DFT results

With RPBE+U, we obtain for ZnO (space group P4$_{2}$/mmc) a mean atomic volume of 12 Å3/atom. When ZnO (P63mc) is measured, the volume is 11.90 Å³/atom (293 K, diffraction).